Computed values

Formula; Symmetry; System; measured; Method; Remark; Result
TaNi3; R-3m; -; -; optB88-vdW; -; DOS within ~0.4 eV of EF 0.685 states/eV per atom
ordered Pb2CdS1.5Se1.5; C2/m, #12; (010) surface, film thickness 6.2 Å; -; LDA; -; E_vac − EF 4.44 eV
Zr2Cu2Ga3; P21/m; neutral H interstitial, 28-atom cell; -; HSE; doubtful: the average over energy may be far from the value at the Fermi level itself, and can even change the other way; DOS within ~0.4 eV of EF 0.213 states/eV per atom
AcBr2I; Cmcm, #63; -; -; LDA; -; electron effective mass 0.64 m₀
Sn3Ge4C; P3m1, #156; (11-20) surface, film thickness 4.0 Å; -; HISS; -; DOS within ~0.2 eV of EF 0.322 states/eV per atom
KNbO3; P4mm, #99; -; volume 12.98 Å³/atom (diffraction); r²SCAN-L; -; V/N 13.0 Å³/atom
Ti2FePtSb2; I-42d; -; -; HSE; -; formation energy per atom -0.62 eV per atom
Ca3PdIn3Ge2; P-62m, #189; -; -; PET-OMat-S (machine-learned potential); -; minimum optical phonon frequency ω_min at the Γ point (imaginary modes negative) 80.19 1/cm
D022 NbAl3; -; Sn_Al (site 1 of 2), sublattice concentration 1/27; -; HSE; -; substitution energy 1.46 eV
CaPt6B2; P6/mmm, #191; (10-11) surface, film thickness 3.6 Å; -; r²SCAN; -; DOS within ~0.2 eV of EF 0.406 states/eV per atom
wurtzite MgTe; P63mc, #186; Hf_Mg, sublattice concentration 1/18; undoped MgTe (β, wurtzite, P63mc): band gap 3.49 eV (direct); LDA; doubtful: the moment doesn't fit the electron count, so bands are partly filled on this k-mesh; "computed largest gap near EF 2.275 eV; computed gap between the highest occupied and lowest unoccupied levels 0.000 eV"
HfN; -; film with its surfaces parallel to the (11-20) planes, ~8 Å thick, outermost Hf replaced by Ti; -; GGA-PBEsol; -; E_vac − EF 3.42 eV
CsB2TaO6; Pmn21; Nb substituting for Ta, 1 in 4; -; r²SCAN+D3(BJ); -; "computed largest gap near EF 3.847 eV; computed gap between the highest occupied and lowest unoccupied levels 3.847 eV"
La2Sc2Sb2P; I4/mmm, #139; (100) surface, film thickness 7.2 Å; -; GGA-PBEsol; -; E_surf 0.89 J/m²
Mg3Au2In3Ge; Cm, #8; -; -; GGA-PBEsol; -; V/N 21.3 Å³/atom
BiIn3Sb2Te9; Cm, #8; -; -; PET-OMat-S (machine-learned potential); doubtful: it includes the strain energy of another functional's geometry; formation energy per atom -0.20 eV per atom
CuAgZnSnS4; P21, #4; -; -; r²SCAN; -; V/N 21.4 Å³/atom
Sc2Pd; Fd-3m; -; -; LDA; -; computed gap between the highest occupied and lowest unoccupied levels 0.000 eV
ordered Ga0.75Al0.25P0.75Sb0.25; R3m, #160; -; -; HSE; -; formation energy per atom -0.44 eV per atom
AuCuF6; P21/c, #14; -; -; GGA-PBEsol; -; shortest interatomic distance d_min 1.942 Å
Mn2Co3NiAu2N; Fmm2, #42; -; -; HSE; -; computed bandgap 0.00 eV
Sn2Si6C7Ge; Cm, #8; Sn_Si^0 (site 4 of 6), periodic cell with 32 atoms; -; r²SCAN; -; DOS within ~0.4 eV of EF 0.055 states/eV per atom
Bi3InTe6; Cmc21, #36; (110) surface, film thickness 9.6 Å; -; HISS; -; computed min. direct gap 1.658 eV
ordered Ta0.75Nb0.25Pd2; Immm, #71; -; -; r²SCAN+SOC; doubtful: it includes the strain energy of another functional's geometry; ΔH_mix relative to TaPd2 (I4/mmm) and NbPd2 (I4/mmm) 0.087 meV/atom
Ta2WC3; I4/mmm; (001) surface, 19.8 Å film; -; HSE; doubtful; E_vac − EF 3.88 eV
PtNi2Te3S3; R3, #146; -; -; r²SCAN+rVV10; -; V/N 19.4 Å³/atom
CuBS2; I-42d; Hg substituting for B, 1 in 10; -; AM05; doubtful: it includes the strain energy of another functional's geometry; substitution energy 2.08 eV
BaCaZnSe3; Cmcm; neutral Ba vacancy, 36-atom cell, from the pure elements; -; r²SCAN+D3(BJ); -; E_f 7.48 eV
Sr3Ag8Sn; Cm, #8; -; -; r²SCAN+SOC; -; DOS within ~0.4 eV of EF 0.390 states/eV per atom
In7AsSb6; Cm; Pb substituting for In (site 7 of 7), 1 in 21; -; GGA-PBEsol; -; substitution energy 0.94 eV
ScTi2Ru3; P4/mmm; neutral Ti-on-Ru antisite (next to 6 Ru, 4 Sc and 4 Ti), 54-atom cell; -; r²SCAN; -; DOS within ~0.4 eV of EF 0.440 states/eV per atom
CoNi5Cu4; P4/mmm, #123; (110) surface, film thickness 7.0 Å; -; MACE-MPA-0 (machine-learned potential); -; E_surf 2.00 J/m²